First-principles data

[DFT (r2SCAN)] B1 ScN, without spin polarization: bulk modulus = 213 GPa [experiment: ScN (Fm-3m): bulk modulus = 221 GPa (powder, synchrotron XRD in a diamond anvil cell to 53.9 GPa)]
[r²SCAN+rVV10] orthorhombic NaCuMn2O6 (Cmcm, no. 63): bulk modulus = 76 GPa
[DFT (r2SCAN)] Te4O11F2 (C2/c): bulk modulus = 59 GPa
[r²SCAN+U] rhombohedral SrNiF6 (R-3m, no. 166): bulk modulus = 67 GPa
[r²SCAN+rVV10] BaAu2Se2 (Fmmm): bulk modulus = 53 GPa
[DFT (r2SCAN)] hexagonal Sc2CdC (P6_3/mmc, no. 194): bulk modulus = 78 GPa
[DFT (r2SCAN)] vacancy-ordered double perovskite Cs2PtCl6 (Fm-3m, no. 225): bulk modulus = 12 GPa
[DFT (r2SCAN)] VMo2P (P42/mmc): bulk modulus = 255 GPa
[DFT (r2SCAN)] MoReOs (Ama2): bulk modulus = 350 GPa
[DFT (PBE)] YCrO3 (Pnma): bulk modulus = 189 GPa [experiment: bulk modulus = 208.4 GPa (synchrotron powder diffraction to 60 GPa)]
[r²SCAN+rVV10] orthorhombic NaBiTi2O6 (Cmc2_1, no. 36): bulk modulus = 82 GPa
[DFT (PBE)] monoclinic LiI (C2/c, no. 15): bulk modulus = 6 GPa [experiment: LiI (NaCl structure, Fm-3m): bulk modulus = 17.1 GPa (298 K, adiabatic)]
[DFT (r2SCAN)] monoclinic GePN3 (P2_1, no. 4): bulk modulus = 121 GPa
[DFT (PBE)] TiV2S3 (P63/mmc): bulk modulus = 125 GPa
[DFT (r2SCAN)] tetragonal Nb2Ru (I4/mmm, no. 139): bulk modulus = 227 GPa
[DFT (r2SCAN)] hexagonal MoReC (P6_3mc, no. 186): bulk modulus = 355 GPa
[DFT (r2SCAN)] Cs2MnPdF6 (Fm-3m): bulk modulus = 72 GPa
[r²SCAN+U] rhombohedral CoZrF6 (R-3): bulk modulus = 11 GPa
[DFT (PBE)] layered LiCrO2: bulk modulus = 124 GPa [experiment: bulk modulus = 161 GPa (powder, 300 K, synchrotron X-ray diffraction in a diamond anvil cell with neon)]
[DFT (r2SCAN)] tetragonal Au3Cd (I4/mmm, no. 139): bulk modulus = 131 GPa
[DFT (r2SCAN)] orthorhombic TiMn2Si6 (C222, no. 21): bulk modulus = 127 GPa
[DFT (r2SCAN)] cubic MgIr2Se4 (Fd-3m, no. 227): bulk modulus = 96 GPa
[DFT (r2SCAN)] orthorhombic YCoC2 (Amm2, no. 38): bulk modulus = 179 GPa
[r²SCAN+rVV10] cubic La3GaBr3 (Pm-3m, no. 221): bulk modulus = 49 GPa